Computed values

| Compound | Space group | System | Functional | Remark | Result | experimental value |
|---|---|---|---|---|---|---|
| hexagonal ScVSe2Te2 | P-6m2 | - | LDA | - | net moment 0.10 μB/atom | - |
| rhombohedral MgAl2SnO6 | R32 | - | r2SCAN | - | energy of formation -2.64 eV/atom | - |
| AlB2-type magnesium diboride | - | - | PBE | - | lowest optical phonon at the zone centre (negative if imaginary) 335.2 cm⁻¹ | - |
| InAlSb2 | Cm | -1% uniaxial strain along [001] | PBEsol | - | mean electron mass 0.06 m_e | - |
| trigonal Hf2SSeTe2 | P3m1 | P3m1 atomic arrangement with 10% mixed pairs | optB88-vdW | - | density of states within about 0.4 eV of the Fermi level 0.210 states/eV per atom | - |
| orthorhombic Fe3Co2Ni | Cmmm | - | PET-OMat-S (machine-learned potential) | - | energy of formation -0.01 eV/atom | - |
| monoclinic In2AsN | Cm | - | PBEsol | - | energy of formation -0.02 eV/atom | - |
| PdNi3 | Cmmm | - | PW91 | - | net moment 0.57 μB/atom | Ni0.75Pd0.25 (alloy, Fm-3m): saturation moment per atom = 0.59 μB |
| tetragonal Ti2CoCu | P4/mmm | sheared by +4.5% between the [100] and [001] axes | PET-OMat-S (machine-learned potential) | - | energy relative to the unstrained cell 3.534 meV/atom; shear stress 1.908 GPa | - |
| D022 niobium trialuminide | - | (001) plane strained biaxially by +2.25% | LDA | - | density of states within about 0.2 eV of the Fermi level 0.135 states/eV per atom; energy relative to the unstrained cell 15.73 meV/atom; mean in-plane stress, positive in tension 7.120 GPa | - |
| orthorhombic Co4S5F3 | Imm2 | - | PBEsol | - | density of states within about 0.4 eV of the Fermi level 0.676 states/eV per atom; spin polarisation near the Fermi level 2.16 %; largest spin moment on one atom 1.425 μB | - |
| hexagonal Ni2In | P63/mmc | - | LDA | doubtful | density of states within about 0.2 eV of the Fermi level 0.650 states/eV per atom | - |
| rhombohedral ordered AlAs0.5Sb0.5 | R3m | (0001) plane strained biaxially by +1.5%, remaining dimensions unchanged | PBE | - | energy relative to the unstrained cell 4.847 meV/atom; mean in-plane stress, positive in tension 1.917 GPa | - |
| VWSi2 | Pmmm | - | LDA | - | bulk modulus 218 GPa | - |
| tetragonal Sc2O2Se | I4/mmm | pressure: 15 GPa | PBEsol | - | mean electron mass 3.64 m_e | - |
| tetragonal SrY2Si2 | P4mm | - | PET-OMat-S (machine-learned potential) | - | elastic constant C44 1.49 GPa | - |